Simulation summary

CuAlO2 in No. 33 / DFT (PBEsol) (remark: without LO-TO splitting) / highest Γ-point phonon frequency: 798 cm-1 [measured: CuAlO2 (delafossite, R-3m): highest zone-centre phonon 767 cm⁻¹ (powder, Raman spectroscopy)]
LaYCN2O2 in No. 156 / DFT-LDA (remark: without LO-TO splitting) / highest Γ-point phonon frequency: 2137 cm-1
SnSb2S2Te2 in No. 160 / r²SCAN+rVV10 (remark: without LO-TO splitting) / highest Γ-point phonon frequency: 234 cm-1
SrTiP2O8 in No. 12, constrained to the SrHfP2O8 lattice / r2SCAN meta-GGA (remark: without LO-TO splitting) / highest Γ-point phonon frequency: 1172 cm-1
B2 PdIn, +1.5% strain applied along the [111] axis / r2SCAN meta-GGA (remark: without LO-TO splitting) / highest Γ-point phonon frequency: 143 cm-1
PdInSn in No. 216 / DFT (PBEsol) (remark: without LO-TO splitting) / highest Γ-point phonon frequency: 150 cm-1
SnPb5Te6 in No. 162 / optPBE-vdW (remark: without LO-TO splitting) / highest Γ-point phonon frequency: 104 cm-1
β-TiBr3 in P63/mcm, at 3 GPa / rVV10 (remark: without LO-TO splitting) / highest Γ-point phonon frequency: 285 cm-1
Sn2Pb2SSe3 in R3m / r2SCAN meta-GGA (remark: without LO-TO splitting) / highest Γ-point phonon frequency: 206 cm-1
BaCd3Te4 in P4/mmm / MACE-MPA-0 (machine-learned potential) (remark: without LO-TO splitting) / highest Γ-point phonon frequency: 159 cm-1
Ca2Cu2NAs in No. 187 / PET-OMAD-S (machine-learned potential) (remark: without LO-TO splitting) / highest Γ-point phonon frequency: 329 cm-1
Ti3Pb in No. 63 / EAM (force field) (remark: without LO-TO splitting) / highest Γ-point phonon frequency: 228 cm-1